Calculated properties

Q: What does PET-MAD-S 1.6 (machine-learned potential) give for B2 IrAl [Pm-3m]?
A: The shear modulus (Hill average) is 117.8 GPa, the Young's modulus (Hill average) is 296.0 GPa, the elastic constant C11 is 332.1 GPa, the elastic constant C12 is 136.9 GPa and the elastic constant C44 is 133.7 GPa.

Q: What does optB88-vdW give for B2 SiRu?
A: The shear modulus (Hill average) is 91.58 GPa, the Young's modulus (Hill average) is 243.5 GPa, the elastic constant C11 is 473.7 GPa, the elastic constant C12 is 119.5 GPa, the elastic constant C44 is 56.94 GPa and the Poisson's ratio (Hill average) is 0.329.

Task: estimate the PET-OMat-S (machine-learned potential) result for hcp Ir [P63/mmc].
Answer: shear modulus (Hill average) 121.6 GPa, Young's modulus (Hill average) 325.5 GPa and energy relative to the fcc structure 80.99 meV/atom
When Ir (fcc, Fm-3m) is measured, the shear modulus is 210 GPa (298 K, annealed) and the Young's modulus is 524 GPa.

Task: estimate the EAM (force field) result for hexagonal MoAl5 [P6322].
Answer: shear modulus (Hill average) 18.85 GPa, Young's modulus (Hill average) 51.63 GPa, elastic constant C11 98.67 GPa, elastic constant C12 56.36 GPa, elastic constant C13 45.11 GPa and elastic constant C33 103.1 GPa

Task: estimate the PET-OMat-S (machine-learned potential) result for cubic ZrPtGe [F-43m].
Answer: shear modulus (Hill average) 57.11 GPa, Young's modulus (Hill average) 151.0 GPa, elastic constant C11 198.2 GPa, elastic constant C12 113.3 GPa, elastic constant C44 69.65 GPa and Poisson's ratio (Hill average) 0.322

Q: What does MACE-MPA-0 (machine-learned potential) give for R8 elemental silicon [R-3] (remark: doubtful: this method may have relaxed the cell to another structure than the given one)?
A: The shear modulus (Hill average) is 49.96 GPa, the Young's modulus (Hill average) is 120.0 GPa, the energy relative to the lonsdaleite structure is 142.5 meV/atom, the Poisson's ratio (Hill average) is 0.201, the Vickers hardness (empirical estimate) is 7.544 GPa and the longitudinal speed of sound in a polycrystal is 7.257 km/s.
Experiment gives Si (Fd-3m) a shear modulus of 66.6 GPa (isotropic aggregate from single-crystal elastic constants), a Young's modulus of 163 GPa (single crystal, listed for {111} crack plane), a Poisson's ratio of 0.223 (isotropic average of measured elastic constants), a microindentation hardness of 1150 kgf/mm², or 11.28 GPa and a longitudinal speed of sound of 8.43 km/s (approximate, anisotropic).

Task: estimate the GGA-PBEsol result for cubic trisodium bismuthide (remark: doubtful).
Answer: shear modulus (Hill average) 9.64 GPa, Young's modulus (Hill average) 24.97 GPa, elastic constant C11 23.78 GPa, elastic constant C12 18.64 GPa, elastic constant C44 21.34 GPa and Poisson's ratio (Hill average) 0.295

Q: What does SevenNet-l3i5 (machine-learned potential) give for hexagonal TiSiC2 [P63mc]?
A: The shear modulus (Hill average) is 56.17 GPa, the Young's modulus (Hill average) is 151.4 GPa, the elastic constant C11 is 260.9 GPa, the elastic constant C12 is 108.5 GPa, the elastic constant C13 is 127.7 GPa and the elastic constant C33 is 240.0 GPa.